* orthorhombic dibismuth triselenide: DFT-HSE06 calculated direct band gap 1.515 eV; vs measured: Bi2Se3 (tetradymite, R-3m): band gap 0.27 eV (298 K)
* BiBrPo (P3m1), +3% [11-20] uniaxial strain: r2SCAN+D3(BJ) absorption edge at α = 10 μm⁻¹ 1.853 eV, reflectivity R(λ = 589 nm) 41.84 %, refractive index at 589 nm 4.506, imaginary part of the refractive index at 589 nm 0.821, refractive index at 193 nm 0.657, imaginary part of the refractive index at 193 nm 1.207
* Ge5SrTe6 (C2/m), in the SrSn5Te6 lattice: DFT-PBEsol electron effective mass 0.18 m_0
* BaGe6 (Cmcm): DFT-PBEsol mean atomic volume 23.4 Å3/atom; vs measured: volume 22.73 Å³/atom (293 K, diffraction)
* Ni5Al6 (Immm): DFT-PBEsol mean density of states in a window of roughly ±0.4 eV centred on EF 0.404 states/eV per atom, GH 78.03 GPa, Young's modulus (Voigt–Reuss–Hill average) 200.5 GPa, Poisson's ratio νH in the Hill approximation 0.285, vL (polycrystal) 6.865 km/s, polycrystalline shear wave velocity 3.765 km/s
* HfS8Sn2V (P3m1), under biaxial strain of +0.5% in the (0001) plane: rev-vdW-DF2 magnetization M 0.08 μB/atom
* Pt5Si2 (C2/c): DFT-r2SCAN formation energy per atom -0.54 eV per atom
* FeNi5 (C2/m): MACE-MPA-0 (machine-learned potential) bulk modulus K 199 GPa